Lattice constant a: calculated and measured

### cubic BaCl2
| source | value | notes |
|---|---|---|
| PBE+D3(BJ) | 7.288 Å | calculated |
| DFT-PBE | 7.387 Å | calculated |
| DFT (r2SCAN) | 7.333 Å | calculated |
| DFT-PBEsol | 7.242 Å | calculated |
| expt. | 7.34 Å | fluorite |

### PrCo9Si4 (I4/mcm)
| source | value | notes |
|---|---|---|
| DFT-PBE | 7.745 Å | calculated |
| expt. | 7.789 Å | tetragonal derivative of NaZn13 type, x-ray diffraction |

### ErCuSi (P63/mmc)
| source | value | notes |
|---|---|---|
| DFT-PBEsol | 4.09 Å | calculated |
| expt. | 4.129 Å | diffraction |

### LiCaGaF6 (P-31c)
| source | value | notes |
|---|---|---|
| DFT-PBE | 5.162 Å | calculated |
| expt. | 5.1 Å | LiCaAlF6 type |

### beta-W-type Nb3In
| source | value | notes |
|---|---|---|
| DFT-PBEsol | 5.259 Å | calculated |
| DFT-PBE | 5.316 Å | calculated |
| DFT (r2SCAN) | 5.307 Å | calculated |
| expt. | 5.303 Å | A15 |
| expt. | 5.3 Å | A15 |
| expt. | 5.304 Å | annealed |

### WC-type MoC
| source | value | notes |
|---|---|---|
| DFT-PBEsol | 2.891 Å | calculated |
| DFT (r2SCAN) | 2.911 Å | calculated |
| DFT-PBE | 2.915 Å | calculated |
| expt. | 2.9 Å | γ, WC type, phase in sintered diamond-Mo composite, X-ray diffraction |

### Hf3Te2 (I4/mmm)
| source | value | notes |
|---|---|---|
| r2SCAN+rVV10 | 3.682 Å | calculated |
| r2SCAN+D3(BJ) | 3.682 Å | calculated |
| rVV10 | 3.724 Å | calculated |
| expt. | 3.684 Å | cell quoted from ICSD entry 75936 |

### K3MoF6 (Fm-3m)
| source | value | notes |
|---|---|---|
| DFT-PBEsol | 8.974 Å | calculated |
| DFT (r2SCAN) | 8.999 Å | calculated |
| expt. | 8.784 Å | (NH4)3FeF6 type, single crystal, X-ray diffraction |

### ScAgGe (P-62m)
| source | value | notes |
|---|---|---|
| DFT (r2SCAN) | 6.882 Å | calculated |
| DFT-PBEsol | 6.813 Å | calculated |
| DFT (LDA) | 6.741 Å | calculated |
| expt. | 6.865 Å | Guinier powder X-ray diffraction |

### La3HfBi5 (P63/mcm)
| source | value | notes |
|---|---|---|
| DFT (r2SCAN) | 9.863 Å | calculated |
| expt. | 9.751 Å | 293 K, X-ray powder diffraction |

### Heusler MnIr2Al
| source | value | notes |
|---|---|---|
| DFT (r2SCAN) | 6.025 Å | calculated |
| expt. | 6.025 Å | L21, 298 K |

### CeSiO4 (I41/amd)
| source | value | notes |
|---|---|---|
| hybrid DFT (HSE06) | 6.961 Å | calculated |
| DFT-PBE | 7.054 Å | calculated |
| DFT (r2SCAN) | 6.989 Å | calculated |
| expt. | 6.944 Å | 295 K, synchrotron powder XRD |
| expt. | 6.96 Å | zircon, powder, 300 K, high-pressure synchrotron XRD |
| expt. | 6.956 Å | diffraction |